Y2Fe14B (P42/mnm, tetragonal) by BLYP → lattice parameter along the a axis 8.828 Å, cell length c 12.045 Å; vs measured: a = 8.761, c = 12.032 Å (300 K)
ferroelectric lithium tantalate by HSEsol → lattice parameter along the a axis 5.102 Å, cell length c 13.692 Å; vs measured: a = 5.152, c = 13.778 Å (stoichiometric composition)
brannerite-type magnesium metavanadate by revPBE (remark: it relaxed far from the starting structure) → lattice parameter along the a axis 10.401 Å, b-axis lattice constant 3.149 Å, cell length c 10.342 Å, angle β between lattice vectors a and c 107.84 degrees; vs measured: a = 9.296, b = 3.5, c = 6.741 Å (monoclinic brannerite-type, powder XRD, on the paper's own axes)
LiBaB9O15 (R-3c, rhombohedral) by optB88-vdW → lattice parameter along the a axis 11.018 Å, cell length c 17.125 Å; vs measured: a = 10.982, c = 17.067 Å (diffraction)
layered monoclinic germanium disulfide by DFT-LDA → lattice parameter along the a axis 6.619 Å, b-axis lattice constant 15.979 Å, cell length c 10.953 Å, angle β between lattice vectors a and c 91.05 degrees; vs measured: a = 6.695, b = 16.037, c = 11.423 Å (monoclinic layered, single crystal, 300 K, single-crystal X-ray diffraction, on the paper's own axes)
Sr2Si5N8 (Pmn21) by r2SCANh → lattice parameter along the a axis 5.696 Å, b-axis lattice constant 6.822 Å, cell length c 9.311 Å
zinc phosphorus trisulfide (C2/m, monoclinic) by rVV10 → lattice parameter along the a axis 6.041 Å, b-axis lattice constant 10.450 Å, cell length c 6.770 Å, angle β between lattice vectors a and c 107.29 degrees; vs measured: a = 5.958, b = 10.325, c = 6.765 Å (monoclinic layered, single crystal, single-crystal XRD, on the paper's own axes)
YbAgGe (P-62m, hexagonal) by r2SCAN+D4 → lattice parameter along the a axis 7.078 Å, cell length c 4.224 Å; vs measured: a = 7.05, c = 4.14 Å (ZrNiAl type, 298 K)
Cs2Hg6S7 (P42nm, tetragonal) by PBE+D3 → lattice parameter along the a axis 14.067 Å, cell length c 4.184 Å; vs measured: a = 14.063, c = 4.189 Å (215 K, diffraction)
B2 IrAl (Pm-3m) by BEEF-vdW → lattice parameter along the a axis 3.019 Å; vs measured: a = 2.983 Å (powder)
sodium sulfite (P-3, trigonal) by PBE0 → lattice parameter along the a axis 5.470 Å, cell length c 6.141 Å; vs measured: a = 5.441, c = 6.133 Å
BaAg2SnS4 (I222) by HSE06 hybrid DFT → lattice parameter along the a axis 6.851 Å, b-axis lattice constant 7.286 Å, cell length c 8.222 Å; vs measured: a = 6.885, b = 7.122, c = 8.136 Å (single crystal, single-crystal X-ray diffraction, on the paper's own axes)
spinel silver molybdate by revPBE+D3 (remark: D3 may have made this false) → lattice parameter along the a axis 9.335 Å; vs measured: a = 9.28 Å (H1_1 (spinel type), diffraction)
hexagonal iron germanide (P6/mmm, hexagonal) by r2SCAN+D4 → lattice parameter along the a axis 4.968 Å, cell length c 4.073 Å; vs measured: a = 5.002, c = 4.055 Å
SrTa2O6 (Pnma) by r2SCAN meta-GGA → lattice parameter along the a axis 11.045 Å, b-axis lattice constant 7.640 Å; vs measured: a = 11.013, b = 7.632, c = 5.621 Å (diffraction, on the paper's own axes)
antiperovskite MgNi3C by DFT (PBE) → lattice parameter along the a axis 3.819 Å; vs measured: a = 3.811 Å (295 K, time-of-flight neutron powder diffraction)
pyrite-type manganese diselenide by HSE06+D3 (remark: D3 may have made this false) → lattice parameter along the a axis 6.325 Å; vs measured: a = 6.43 Å (cubic)
antifluorite sodium selenide by r2SCAN+D3 → lattice parameter along the a axis 6.719 Å; vs measured: a = 6.823 Å (antifluorite)
NiSO4·H2O (C2/c, monoclinic) by BEEF-vdW → lattice parameter along the a axis 6.889 Å, b-axis lattice constant 7.788 Å, cell length c 7.550 Å, angle β between lattice vectors a and c 116.29 degrees; vs measured: a = 6.829, b = 7.605, c = 7.463 Å (monoclinic kieserite type (alpha), single crystal, 293 K, C2/c setting, single-crystal XRD, on the paper's own axes)
MnGa4 (Im-3m, cubic) by r2SCANh → lattice parameter along the a axis 5.598 Å; vs measured: a = 5.596 Å (cubic PtHg4 type, 300 K, powder X-ray diffraction)
EuCdGeS4 (Ama2) by revPBE+D3 → lattice parameter along the a axis 9.996 Å, b-axis lattice constant 9.893 Å, cell length c 6.440 Å
alpha-calcium silicon nitride by r2SCANh → lattice parameter along the a axis 5.112 Å, b-axis lattice constant 10.178 Å, cell length c 14.762 Å; vs measured: a = 5.123, b = 10.207, c = 14.823 Å (150 K, X-ray diffraction, on the paper's own axes)
Ba4Ru3O10 (Cmce, orthorhombic) by optB86b-vdW → lattice parameter along the a axis 5.749 Å, b-axis lattice constant 13.257 Å, cell length c 13.043 Å; vs measured: a = 5.767, b = 13.245, c = 13.064 Å (10 K, neutron powder diffraction, on the paper's own axes)
rock-salt RbI (Fm-3m) by B3LYP → lattice parameter along the a axis 7.574 Å; vs measured: a = 7.34 Å (rock-salt, 298 K, powder X-ray diffraction)